YInSe2 (space group R3m, No. 160) by r2SCAN+rVV10 and r2SCAN -> most intense Raman peak 163 1/cm, integrated intensity of the strongest Raman line as a percentage of the total 57, differential Raman cross section per unit volume of the strongest line 2400 ×10⁻⁹ per cm per sr, combined scattering efficiency of all Raman-active modes 4200 ×10⁻⁹ per cm per sr, average electronic dielectric constant 8.82
B3 MgTe by r2SCAN+rVV10 and r2SCAN -> most intense Raman peak 242 1/cm, integrated intensity of the strongest Raman line as a percentage of the total 100, differential Raman cross section per unit volume of the strongest line 19 ×10⁻⁹ per cm per sr, combined scattering efficiency of all Raman-active modes 19 ×10⁻⁹ per cm per sr, average electronic dielectric constant 4.97
MgBeS2 (space group Cm, No. 8) by r2SCAN meta-GGA -> most intense Raman peak 299 1/cm, integrated intensity of the strongest Raman line as a percentage of the total 28, differential Raman cross section per unit volume of the strongest line 39 ×10⁻⁹ per cm per sr, combined scattering efficiency of all Raman-active modes 140 ×10⁻⁹ per cm per sr, average electronic dielectric constant 4.35
Zr2Pt2GaBi (space group I-42d, No. 122) by r2SCAN meta-GGA -> most intense Raman peak 183 1/cm, integrated intensity of the strongest Raman line as a percentage of the total 40, differential Raman cross section per unit volume of the strongest line 4400 ×10⁻⁹ per cm per sr, combined scattering efficiency of all Raman-active modes 11000 ×10⁻⁹ per cm per sr, average electronic dielectric constant 17.70
Bi2P4O13 (space group C2/c) by r2SCAN meta-GGA -> most intense Raman peak 129 1/cm, integrated intensity of the strongest Raman line as a percentage of the total 9, differential Raman cross section per unit volume of the strongest line 54 ×10⁻⁹ per cm per sr, combined scattering efficiency of all Raman-active modes 570 ×10⁻⁹ per cm per sr, average electronic dielectric constant 3.10
BaSi2O5 (space group Pnma) by r2SCAN meta-GGA -> most intense Raman peak 532 1/cm, integrated intensity of the strongest Raman line as a percentage of the total 21, differential Raman cross section per unit volume of the strongest line 29 ×10⁻⁹ per cm per sr, combined scattering efficiency of all Raman-active modes 130 ×10⁻⁹ per cm per sr, average electronic dielectric constant 2.63
ZnTe (space group P6_422, No. 181) by r2SCAN+rVV10 and r2SCAN -> most intense Raman peak 57 1/cm, integrated intensity of the strongest Raman line as a percentage of the total 33, differential Raman cross section per unit volume of the strongest line 1700 ×10⁻⁹ per cm per sr, combined scattering efficiency of all Raman-active modes 5000 ×10⁻⁹ per cm per sr, average electronic dielectric constant 10.86; vs expt.: ZnTe (F-43m): electronic permittivity = 7.28
Li2B4O7 (space group I4_1cd, No. 110) by r2SCAN meta-GGA -> most intense Raman peak 167 1/cm, integrated intensity of the strongest Raman line as a percentage of the total 20, differential Raman cross section per unit volume of the strongest line 13 ×10⁻⁹ per cm per sr, combined scattering efficiency of all Raman-active modes 65 ×10⁻⁹ per cm per sr, average electronic dielectric constant 2.51